At the r²SCAN level, Ag3ScF2Cl4 (I4/mmm) shows a hole effective mass (harmonic mean over directions) of 2.149 m_0.

At the LAK level, ordered Al0.5Ga0.5P0.5As0.5 (Pmc21) (under +1.2% shear between [001] and [010]) shows a hole effective mass (harmonic mean over directions) of 0.331 m_0.

According to LDA, SnMgSiGeN4 (Cm) (-1% (001) biaxial strain) (remark: doubtful) has a hole effective mass (harmonic mean over directions) of 0.620 m_0.

According to PBEsol, SrTiGeO5 (P21/c) (+2.4% (001) biaxial strain) (remark: doubtful) has a hole effective mass (harmonic mean over directions) of 2.527 m_0.

According to LDA, Si2GeO6 (C222) (remark: doubtful) has a hole effective mass (harmonic mean over directions) of 2.857 m_0.

According to SCAN, Na3TlF6 (Fm-3m) (remark: doubtful) has a hole effective mass (harmonic mean over directions) of 8.282 m_0.

At the PBEsol level, AlB2N2P (P3m1) shows a hole effective mass (harmonic mean over directions) of 0.372 m_0.

According to PBEsol, ordered K1.5Na0.5CrO4 (P-3m1) (uniaxial strain ε = +3% along [0001]) (remark: doubtful) has a hole effective mass (harmonic mean over directions) of 3.902 m_0.

At the PBEsol level, a sheet of MoW3Se8 (on the lattice of MoW3S8) shows a hole effective mass (harmonic mean over directions) of 0.570 m_0.

At the PBEsol level, ordered In0.25Al0.75P0.5As0.5 (Pmm2) shows a hole effective mass (harmonic mean over directions) of 0.247 m_0.

At the PBE+D4 level, La2SSe2 (P-6m2) shows a hole effective mass (harmonic mean over directions) of 0.365 m_0, a Hill shear modulus of 9.92 GPa, a modulus of elasticity (Hill average) of 27.95 GPa, a c11 of 75.47 GPa and a c12 of 69.01 GPa.

According to r²SCAN, LaBiAl2O6 (P42/mcm) has a hole effective mass (harmonic mean over directions) of 1.061 m_0 and an energy difference ΔE with respect to the I-42m ordered configuration of 3.092 meV per atom.

According to r²SCAN, SrBi2Ta2O9 (I4/mmm) (-1% biaxial strain in the (001) plane) has a hole effective mass (harmonic mean over directions) of 1.665 m_0, a strain-induced change in total energy of 3.228 meV per atom and an average of the two in-plane principal stresses (tension taken as positive) of -3.682 GPa.

At the PBE level, MgZn2O3 (Cm) (+1.6% uniaxial strain along [100]) (remark: doubtful: the differences between the cells may be largely numerical noise or rounding) shows a hole effective mass (harmonic mean over directions) of 0.764 m_0.

According to mBJ, cristobalite-type boron orthophosphate (+0.8% (001) biaxial strain) (remark: doubtful) has a hole effective mass (harmonic mean over directions) of 5.046 m_0.

At the PBEsol level, ordered SrZr0.5Ti0.5O3 (P4/mmm) (remark: doubtful) shows a hole effective mass (harmonic mean over directions) of 1.342 m_0.

At the LDA level, ordered LiBiSe1.5S0.5 (Imm2) shows a hole effective mass (harmonic mean over directions) of 0.124 m_0.

According to r2SCAN+D4, ordered Ga1.5Al0.5O3 (R3) has a hole effective mass (harmonic mean over directions) of 1.491 m_0.

According to PBEsol, cubic K3ScF6 (Fm-3m) (remark: doubtful) has a hole effective mass (harmonic mean over directions) of 5.333 m_0.

At the r²SCAN level, La2AlTaO7 (Cmmm) shows a hole effective mass (harmonic mean over directions) of 1.410 m_0.

According to PBE, ordered Ga0.25Al0.75As (Cm) (under +1.5% shear between [001] and [010]) has a hole effective mass (harmonic mean over directions) of 0.238 m_0.

According to PBE, InGa2N3 (Cm) has a hole effective mass (harmonic mean over directions) of 0.187 m_0.

At the r²SCAN level, ZnGeCSe (I212121) shows a hole effective mass (harmonic mean over directions) of 0.201 m_0.

According to PBEsol, Zr3Si3N8 (R3) (-3% biaxial strain in the (0001) plane) has a hole effective mass (harmonic mean over directions) of 1.624 m_0, a strain-induced change in total energy of 24.18 meV per atom and an average of the two in-plane principal stresses (tension taken as positive) of -11.48 GPa.

According to GLLB-SC, SnBi2Sb2Te7 (P3m1) has a hole effective mass (harmonic mean over directions) of 0.069 m_0.

At the PW91 level, BaZrS3 (barium zirconium trisulfide) (P3m1) shows a hole effective mass (harmonic mean over directions) of 0.927 m_0.

According to PBE, ordered Ga0.2Al0.8As (R3m) has a hole effective mass (harmonic mean over directions) of 0.183 m_0.

At the PBEsol level, ordered KTa0.5Nb0.5O3 (P4/mmm) (under +3.6% shear between [100] and [001]) (remark: doubtful) shows a hole effective mass (harmonic mean over directions) of 1.482 m_0.

At the PBEsol level, InGaAlP3 (Imm2) shows a hole effective mass (harmonic mean over directions) of 0.235 m_0.

According to r2SCAN+D4, BaAlBO3F2 (P-62c) (remark: doubtful: the differences between the cells may be largely numerical noise or rounding) has a hole effective mass (harmonic mean over directions) of 4.463 m_0.

At the PBE level, wurtzite cadmium(II) sulfide (P63mc) shows a hole effective mass (harmonic mean over directions) of 0.336 m_0, a Hill shear modulus of 17.45 GPa, a modulus of elasticity (Hill average) of 47.27 GPa, a c11 of 78.97 GPa and a c12 of 45.27 GPa. As measured, it has a hole mass of 0.8 m_e (300 K), a shear modulus of 15 GPa (hexagonal, 293 K, polycrystal average from single-crystal data), a Young's modulus of 42 GPa (hexagonal, polycrystal, 293 K), a C11 of 85.6 GPa and a C12 of 54 GPa.

According to optB88-vdW, ScPb2SbO6 (P4/mmm) (uniaxial strain ε = -2% along [110]) has a hole effective mass (harmonic mean over directions) of 0.553 m_0.